RuFe₅Ti₃Si₂Ge (Cm, no. 8) by GGA-PBEsol -> volume 12 Å^3/atom
InGa4Al (C2/m) by GGA-PBEsol -> volume 19 Å^3/atom
Zn4SiGe3O12 (P-1) by GGA-PBEsol -> volume 9 Å^3/atom
ullmannite-type IrSbSe by SevenNet-l3i5 (machine-learned potential) -> volume 21 Å^3/atom
SnPb₄SSe₄ (I4/m, no. 87) by r²SCAN -> volume 29 Å^3/atom
Ti₂PbBaO₆ (Pmm2, no. 25) by GGA-PBEsol -> volume 12 Å^3/atom
CoFe₅ (P2/m, no. 10) by HSE12s (remark: doubtful: the cell isn't fully relaxed) -> volume 13 Å^3/atom
Y₆P₅Bi (C2/m, no. 12) by PET-OMAD-S (machine-learned potential) -> volume 23 Å^3/atom
Y₂La₄C₃Se₃ (C2/m, no. 12) by PET-OMat-S (machine-learned potential) -> volume 23 Å^3/atom
La3CoAl3Sn2 (P-62m) by GGA-PBEsol -> volume 23 Å^3/atom
beta-gallium(III) selenide (Cc, no. 9) by r²SCAN -> volume 25 Å^3/atom [experimental value: volume = 24.56 Å³/atom (diffraction)]
SnZn₆O₈ (Fm3̄m, no. 225) by SevenNet-l3i5 (machine-learned potential) -> volume 11 Å^3/atom